vacancy-ordered double perovskite Br6Cs2Pt was studied in SCAN, where its calculated minimum direct energy gap equals 1.685 eV. In the lab, it shows an optical gap of 1.88 eV (powder).
ordered Mg0.5Zn0.5O (#187) (-2% biaxial strain parallel to (0001)) was studied in GW (G0W0@PBE), where its calculated minimum direct energy gap equals 3.850 eV. Experiment gives Mg0.5Zn0.5O (alloy, P63mc) a band gap of 4.5 eV (film).
Within LDA, C3Ti2Zr (#139) is found to have a ΔH_f of -0.84 eV atom⁻¹.
Within r²SCAN, CuRh (#123) is found to have an electronic density of states near the Fermi level (within about 0.4 eV) of 1.390 states/eV per atom.
Within revTPSS, BaMo2O8Pb (#82) is found to have an electron effective mass m* of 1.29 m₀.
B2 MoTa was studied in PBEsol, where its average volume per atom equals 16.3 A^3/atom.
Within PBEsol, ordered K0.75Na0.25I (#221) is found to have an average high-frequency dielectric constant of 3.076, a static refractive index n(0) averaged over directions of 1.754 and an extraordinary minus ordinary refractive index of 0.000.
Within r²SCAN, InW3 (Fm-3m) is found to have a calculated density of 16.36 g/cm3, a mean distance to the closest neighbouring atom of 2.800 angstrom, a unit cell dimension a of 6.467 angstrom, a mean interatomic distance between tungsten and its 8 nearest neighbouring atoms of 2.800 angstrom and a mean interatomic distance between indium and its 8 nearest neighbouring atoms of 2.800 angstrom.
CsCl-type HgLa was studied in PBEsol, where its K_0 equals 59 GPa.
ordered Sc0.5Al0.5N (#115) (at the lattice parameters of GaAlN2) was studied in HSE06, where its calculated band gap equals 3.18 eV.
CdO (#225) ((111) in-plane biaxial strain of +1.5%, no out-of-plane cell relaxation) was studied in LDA (remark: doubtful), where its electronic density of states near the Fermi level (within about 0.2 eV) equals 0.049 states/eV per atom.
Within PBEsol, GaAlN2 (P4/mmm) (-0.75% uniaxial strain along [110]) is found to have a unit cell dimension a of 2.921 angstrom, a lattice constant c of 4.155 angstrom, a calculated density of 5.842 g/cm3, a mean distance to the closest neighbouring atom of 2.055 angstrom, a smallest first-neighbour distance of gallium of 2.055 angstrom and a maximum first-shell bond length around gallium of 2.077 angstrom.